Simulation summary

formula  space group  case  method  remark  result  experiment
SnIn2Pt6Sb  No. 187  -  SevenNet-0 (machine-learned potential)  -  lowest zone-center optical phonon frequency (negative if imaginary) -55.76 cm-1  -
Ni2CoFe5  No. 139  (001) plane strained biaxially by -1%  r2SCAN meta-GGA  -  magnetic moment 2.08 μB per atom  -
MgPb3Se4  No. 166  -0.75% [1-100] uniaxial strain  DFT (PBEsol)  -  strain energy 0.281 meV atom⁻¹; uniaxial stress σ (positive in tension) -0.435 GPa  -
C3H5N9  P-1  -1.5% biaxial strain in the (001) plane  r2SCAN+D3(BJ)-ATM  -  harmonic average of the effective mass of holes over crystal directions 5.366 m_0; strain energy 0.683 meV atom⁻¹; ⟨σ_∥⟩ (tension positive) -0.761 GPa  -
In5Ag  No. 65  -  r2SCAN meta-GGA  -  D(E) averaged from about 0.2 eV below to about 0.2 eV above E_F 0.407 states/eV per atom  -
Ba2CuAgSb2  P-6m2  -1% uniaxial strain along [11-20]  B3PW91  -  calculated E_gap 0.78 eV  -
Tl2PbSe3  P-1  on the lattice of Tl2GeSe3  DFT (PBEsol)  -  D(E) averaged from about 0.4 eV below to about 0.4 eV above E_F 0.273 states/eV per atom  -
PbZnNi6  No. 187  -  r2SCAN meta-GGA  -  magnetic moment 0.21 μB per atom  -
HZO (HfZrO4)  No. 59  -  AM05  doubtful: it includes the strain energy of another functional's geometry  heat of formation -3.51 eV/atom  -
HgZn3STe3  R3m  +1.5% biaxial strain in the (0001) plane, other dimensions held  DFT (PBEsol)  -  strain energy 3.883 meV atom⁻¹; ⟨σ_∥⟩ (tension positive) 1.592 GPa  -
BaAl2ZrO6  P21/c  at 10 GPa  rigid-ion Morse (force field)  -  volume per atom 12.4 Å³/atom  -
SnBa2Te3  No. 164  -  PET-OMat-S (machine-learned potential)  -  lowest zone-center optical phonon frequency (negative if imaginary) 32.30 cm-1  -
GaIn2As3  No. 12  pressurized to 4 GPa  PBEsol+D3(BJ)  -  D(E) averaged from about 0.4 eV below to about 0.4 eV above E_F 0.292 states/eV per atom  -
C4H20B4Cl2N2O6  No. 2  pressurized to 2 GPa  HSE06+D3  doubtful: a label or description may not fit the structure that was computed  c-axis lattice parameter 8.844 angstrom  -
C4H4N6S2  No. 15  -  HSE06+D3(BJ)  doubtful  electron effective mass m* 4.56 m_0  -
Sn4ZnCu3La2  No. 115  (001) plane strained biaxially by -0.75%  DFT (PBEsol)  -  D(E) averaged from about 0.2 eV below to about 0.2 eV above E_F 0.323 states/eV per atom; strain energy 0.985 meV atom⁻¹; ⟨σ_∥⟩ (tension positive) -0.847 GPa  -
BaCaV2O7  C2  -  DFT (PBEsol)  -  heat of formation -2.82 eV/atom  -
strontium metatantalate (SrTa2O6)  No. 162  -  HSE06 hybrid DFT  -  calculated lowest direct band-gap energy E_dir 6.042 eV  SrTa2O6 (orthorhombic, Pnma): band gap 4.4 eV
V2SnHf2Te10  No. 164  -  rVV10  -  volume per atom 30.0 Å³/atom  -
scandium(III) oxide (Sc2O3)  No. 194  -  AM05  -  volume per atom 12.1 Å³/atom  Sc2O3 (Ia-3): volume 11.89 Å³/atom (296 K, diffraction)
UCo6Ge6  P6/mmm  -  HSE12  doubtful: the cells may be in different spin or electronic states, so their differences needn't come from the stated change  D(E) averaged from about 0.4 eV below to about 0.4 eV above E_F 0.260 states/eV per atom; spin polarization P close to the Fermi level 0.82 %; maximum local spin moment 1.906 μB  -
CuPtCo5  No. 107  -  DFT (PBEsol)  -  volume per atom 11.3 Å³/atom  -
CdZnMg2O4  No. 1  ordered P1 structure  vdW-DF2  -  electron effective mass m* 0.23 m_0  -
Sn2Pb3Se2Te3  No. 12  -  HSE06 hybrid DFT  -  calculated E_gap 0.41 eV  -
SnNaH  No. 11  -  PET-OMat-S (machine-learned potential)  -  heat of formation -0.12 eV/atom  -
TiHfP  No. 189  -  HSE06 hybrid DFT  doubtful: it includes the strain energy of another functional's geometry  heat of formation -1.21 eV/atom  -
W2Si3Ge  Amm2  -  r2SCAN meta-GGA  -  D(E) averaged from about 0.2 eV below to about 0.2 eV above E_F 0.084 states/eV per atom  -
PuRh3  Pm-3m  +2.4% biaxial strain in the (111) plane  PET-OMat-S (machine-learned potential)  -  strain energy 16.18 meV atom⁻¹; ⟨σ_∥⟩ (tension positive) 6.306 GPa  -
FeGe2C6P6  No. 162  -  r2SCAN+rVV10  -  harmonic average of the effective mass of holes over crystal directions 0.817 m_0; G_Hill 14.64 GPa; Hill-averaged Young's modulus 38.08 GPa; isotropic Poisson ratio (VRH) 0.300; polycrystalline longitudinal elastic wave velocity v_l 4.378 km/s  -
SrBaO2  No. 187  +1% [11-20] uniaxial strain  DFT (PBEsol)  -  volume per atom 18.3 Å³/atom  -
Ge2MgSSe2  No. 164  -  HSE06 hybrid DFT  -  calculated lowest direct band-gap energy E_dir 0.861 eV  -
InPt2Cr  No. 123  (001) biaxial strain, ε_∥ = +2.4%, ε_⊥ = 0  HSE06 hybrid DFT  doubtful: the run may have ended in a false, metastable or unconverged electronic or spin state  maximum local spin moment 3.814 μB  -